{"compound": "hexagonal CsTiCl3 (cesium trichlorotitanate(III))", "space_group": "No. 194", "system": "biaxial ε_∥ = -1%, (0001) plane", "method": "DFT (PBE)", "length of lattice vector a [Å]": 7.565, "cell length c [Å]": 5.678, "mass density [g/cm³]": 3.389, "average nearest-neighbor distance [Å]": 2.745, "smallest first-neighbour distance of cesium [Å]": 3.644, "longest Cs–X distance (X = first-shell neighbor) [Å]": 3.784}
{"compound": "trigonal NiTeSe", "space_group": "No. 156", "method": "PBE+D3(BJ)", "length of lattice vector a [Å]": 3.703, "cell length c [Å]": 4.877, "mass density [g/cm³]": 7.606, "average nearest-neighbor distance [Å]": 2.467, "experiment": "NiTeSe (kitkaite, P-3m1): density = 7.19 g/cm³ (from lattice constants, X-ray)"}
{"compound": "rhombohedral NiPt", "space_group": "No. 166", "method": "DFT-LDA", "length of lattice vector a [Å]": 2.664, "cell length c [Å]": 12.44, "mass density [g/cm³]": 16.54, "average nearest-neighbor distance [Å]": 2.581, "shortest interatomic distance involving Pt [Å]": 2.581}
{"compound": "monoclinic KSbSe2", "space_group": "No. 13", "system": "+4.5% [001] uniaxial strain", "method": "DFT (PBE)", "length of lattice vector a [Å]": 6.701, "b lattice parameter [Å]": 6.599, "cell length c [Å]": 14.14, "mass density [g/cm³]": 3.746, "average nearest-neighbor distance [Å]": 2.773, "smallest first-neighbour distance of antimony [Å]": 2.610}
{"compound": "rhombohedral ordered AlP0.5As0.5", "space_group": "No. 160", "method": "DFT (PBE)", "length of lattice vector a [Å]": 3.971, "cell length c [Å]": 19.46, "mass density [g/cm³]": 2.995, "average nearest-neighbor distance [Å]": 2.410, "smallest first-neighbour distance of aluminum [Å]": 2.386, "longest Al–X distance (X = first-shell neighbor) [Å]": 2.478}
{"compound": "orthorhombic TiNBr (titanium nitride bromide)", "space_group": "No. 65", "system": "P = 6 GPa", "method": "DFT (PBE)", "length of lattice vector a [Å]": 6.409, "b lattice parameter [Å]": 9.346, "cell length c [Å]": 3.131, "mass density [g/cm³]": 5.021, "average nearest-neighbor distance [Å]": 2.152, "average Ti-site bond length (first coordination sphere) [Å]": 1.989}
{"compound": "hexagonal Ti2CrCo3", "space_group": "No. 194", "method": "DFT (PBE)", "length of lattice vector a [Å]": 4.788, "cell length c [Å]": 7.515}
{"compound": "Ga6SbAs5", "space_group": "P3m1", "system": "+1.5% biaxial strain in the (11-20) plane", "method": "DFT (PBEsol)", "length of lattice vector a [Å]": 4.098, "cell length c [Å]": 20.41, "mass density [g/cm³]": 5.180, "average nearest-neighbor distance [Å]": 2.496, "smallest first-neighbour distance of antimony [Å]": 2.578, "longest Sb–X distance (X = first-shell neighbor) [Å]": 2.681}
{"compound": "Hf3ZrO8", "space_group": "I-42m", "method": "DFT (PBE)", "length of lattice vector a [Å]": 5.087, "cell length c [Å]": 10.48, "mass density [g/cm³]": 9.238, "average nearest-neighbor distance [Å]": 2.064, "smallest first-neighbour distance of oxygen [Å]": 2.060, "longest O–X distance (X = first-shell neighbor) [Å]": 2.080}
{"compound": "ordered In0.5Ga0.5Se", "system": "2D sheet", "method": "DFT (PBE)", "length of lattice vector a [Å]": 3.938, "average nearest-neighbor distance [Å]": 2.592, "distance between the outermost atomic planes [Å]": 5.125}
{"compound": "monoclinic Ba4GaTaO8", "space_group": "No. 12", "system": "+2.4% [100] uniaxial strain", "method": "DFT (PBE)", "length of lattice vector a [Å]": 14.39, "b lattice parameter [Å]": 4.071, "cell length c [Å]": 8.261, "mass density [g/cm³]": 6.679, "average nearest-neighbor distance [Å]": 2.240, "smallest first-neighbour distance of barium [Å]": 2.762}
{"compound": "titanium aluminium carbide 312 MAX phase", "method": "DFT (PBE)", "length of lattice vector a [Å]": 3.079, "cell length c [Å]": 18.66, "mass density [g/cm³]": 4.218, "average nearest-neighbor distance [Å]": 2.235, "smallest first-neighbour distance of carbon [Å]": 2.077, "longest C–X distance (X = first-shell neighbor) [Å]": 2.199, "experiment": "a = 3.07, c = 18.57 Å (MAX phase), density = 4.21 g/cm³"}
{"compound": "cubic GeFe2O4", "space_group": "No. 227", "system": "biaxial ε_∥ = +1.5%, (111) plane", "method": "DFT (PBEsol)", "length of lattice vector a [Å]": 8.377, "mass density [g/cm³]": 5.615, "average nearest-neighbor distance [Å]": 1.881, "smallest first-neighbour distance of oxygen [Å]": 1.792, "longest O–X distance (X = first-shell neighbor) [Å]": 1.794, "experiment": "unstrained GeFe2O4 (spinel, Fd-3m): a = 8.411 Å (normal spinel); unstrained GeFe2O4 (brunogeierite, Fd-3m): density = 5.51 g/cm³ (calculated from X-ray cell)"}
{"compound": "orthorhombic ordered InSe0.125S0.125Te0.75", "space_group": "No. 35", "method": "r2SCAN meta-GGA", "length of lattice vector a [Å]": 7.102, "b lattice parameter [Å]": 12.04, "cell length c [Å]": 12.00, "mass density [g/cm³]": 5.811, "average nearest-neighbor distance [Å]": 2.907, "smallest first-neighbour distance of tellurium [Å]": 2.824}
{"compound": "monoclinic CuAl3", "space_group": "No. 12", "system": "+2.4% [100] uniaxial strain", "method": "DFT (PBEsol)", "length of lattice vector a [Å]": 9.196, "b lattice parameter [Å]": 2.774, "cell length c [Å]": 4.744, "mass density [g/cm³]": 4.052, "average nearest-neighbor distance [Å]": 2.662, "smallest first-neighbour distance of copper [Å]": 2.642}
{"compound": "tetragonal Gd2CuO4 (gadolinium copper oxide)", "space_group": "No. 139", "method": "DFT (PBE)", "length of lattice vector a [Å]": 3.912, "cell length c [Å]": 11.97, "mass density [g/cm³]": 8.011, "average nearest-neighbor distance [Å]": 2.146, "smallest first-neighbour distance of copper [Å]": 1.956, "longest Cu–X distance (X = first-shell neighbor) [Å]": 1.956, "experiment": "a = 3.892, c = 11.878 Å (diffraction)"}
{"compound": "monoclinic Rb2LiFe3F12", "space_group": "No. 12", "method": "PBE+U", "length of lattice vector a [Å]": 12.60, "b lattice parameter [Å]": 7.456, "cell length c [Å]": 7.326, "β (conventional cell) [degrees]": 124.0}
{"compound": "monoclinic ordered Mg0.25Cd0.25Zn0.5Te", "space_group": "No. 8", "method": "DFT (PBEsol)", "length of lattice vector a [Å]": 16.37, "b lattice parameter [Å]": 4.412, "cell length c [Å]": 7.697, "mass density [g/cm³]": 5.238, "average nearest-neighbor distance [Å]": 2.676, "β (conventional cell) [degrees]": 117.5}
{"compound": "Cs2AgYF6", "space_group": "I4/mmm", "method": "DFT-LDA", "length of lattice vector a [Å]": 6.345, "cell length c [Å]": 8.972, "mass density [g/cm³]": 5.301, "average nearest-neighbor distance [Å]": 2.362}
{"compound": "trigonal ordered Mg0.5Zn0.5Se", "space_group": "No. 156", "system": "+0.75% [0001] uniaxial strain", "method": "DFT (PBEsol)", "length of lattice vector a [Å]": 4.077, "cell length c [Å]": 6.761, "mass density [g/cm³]": 4.225, "average nearest-neighbor distance [Å]": 2.478, "smallest first-neighbour distance of zinc [Å]": 2.449, "longest Zn–X distance (X = first-shell neighbor) [Å]": 2.483}
{"compound": "orthorhombic W5Mo2", "space_group": "No. 69", "system": "biaxial ε_∥ = +1.5%, (100) plane", "method": "DFT (PBE)", "length of lattice vector a [Å]": 3.146, "b lattice parameter [Å]": 4.558, "cell length c [Å]": 31.96, "mass density [g/cm³]": 16.10, "average nearest-neighbor distance [Å]": 2.767, "smallest first-neighbour distance of tungsten [Å]": 2.767}
{"compound": "tetragonal PbTi2SnO6", "space_group": "No. 123", "method": "DFT (PBEsol)", "length of lattice vector a [Å]": 3.910, "cell length c [Å]": 7.818, "mass density [g/cm³]": 7.193, "average nearest-neighbor distance [Å]": 2.113}
{"compound": "hexagonal LuGaO3", "space_group": "No. 194", "system": "-1.2% [1-100] uniaxial strain", "method": "DFT (PBEsol)", "length of lattice vector a [Å]": 3.390, "cell length c [Å]": 11.62, "mass density [g/cm³]": 8.342, "average nearest-neighbor distance [Å]": 1.978, "smallest first-neighbour distance of gallium [Å]": 1.913, "longest Ga–X distance (X = first-shell neighbor) [Å]": 1.967, "experiment": "unstrained LuGaO3 (phase not stated): density = 8.8 g/cm³"}
{"compound": "trigonal NiAs2O6", "space_group": "No. 162", "method": "DFT (PBE)", "length of lattice vector a [Å]": 4.851, "cell length c [Å]": 4.482, "mass density [g/cm³]": 5.536, "average nearest-neighbor distance [Å]": 1.893, "experiment": "a = 4.758, c = 4.435 Å (neutron powder diffraction)"}